According to rSCAN, elpasolite Cs2LiLaCl6 [Fm-3m] (at 4 GPa) has a calculated band gap of 5.46 eV.

At the PET-OMAD-S (machine-learned potential) level, ordered TiGa0.5Al0.5 [Pmmm, No. 47] shows a formation enthalpy of -0.47 eV atom⁻¹.

According to PW91, Ba2ZrPbO6 [P4/mmm, No. 123] has an electron effective mass m* of 0.19 m₀.

As measured, GaAs (F-43m) has a band gap of 1.42 eV (298 K, direct). At the HSE06 hybrid DFT level, wurtzite GaAs shows a calculated band gap of 1.40 eV.

Experimentally, GaSe (phase not stated) has a formation enthalpy of -38 kcal/mol (298 K). At the PBE+D3(BJ) level, δ-GaSe [P63mc] shows a formation enthalpy of -0.56 eV atom⁻¹.

At the DFT (PBE) level, ordered W0.75Mo0.25O3 [Pmm2, No. 25] (uniaxial strain ∥ [010]: -2.4%) shows an E(ε) − E(0) of 5.641 meV per atom and a tension-positive uniaxial stress of -5.087 GPa.

According to RPBE, ordered Ga0.875Al0.125P [P3m1, No. 156] has a calculated lowest direct bandgap of 1.344 eV.

As measured, unstrained Nb3Ir (Pm-3n) has a volume of 16.92 Å³/atom (diffraction). According to PET-OMAD-S (machine-learned potential), Nb3Ir [Pm-3n] (-1.2% biaxial strain in the (001) plane) has a mean atomic volume of 16.5 Å3/atom.

At the DFT-LDA level, ZrPtSe4 [P2/c, No. 13] ((100)-plane biaxial strain: +1%, cell clamped out of plane) shows a calculated lowest direct bandgap of 0.386 eV.

At the DFT (PBE) level, Au3In2 [P-3m1, No. 164] (uniaxial strain ∥ [11-20]: -1%) shows a mean lateral strain ε_lat of 0.539 %.

At the rVV10 level, TeMo3O12 [Pm, No. 6] shows an average nearest-neighbor distance at the 5-coordinate Te site of 1.965 Å.

At the LDA+SOC level, ZrN [P6_3/mmc, No. 194] (uniaxial strain ∥ [0001]: -0.5%) shows a density of states N(E) averaged over approximately EF ± 0.2 eV of 0.364 states/eV per atom and a ⟨vF⟩ of 4.631 10⁵ m/s.

At the MACE-MPA-0 (machine-learned potential) level, TaAl [P4/mmm] shows a mean atomic volume of 16.7 Å3/atom.

At the PBE+U level, TiVO4 [Cmmm, No. 65] ((100)-plane biaxial strain: -2.4%) shows a calculated band gap of 0.00 eV.

According to r2SCAN+rVV10, ZrTiBr3Cl3 [P31m] (+1% biaxial strain in the (0001) plane) has a density of states N(E) averaged over approximately EF ± 0.2 eV of 0.385 states/eV per atom, a near-EF spin polarization of 79.37 % and a max. atomic spin moment ms of 0.478 Bohr magnetons.

According to r2SCAN meta-GGA, TiTa2 [Fd-3m, No. 227] (remark: doubtful) has a mean atomic volume of 19.0 Å3/atom.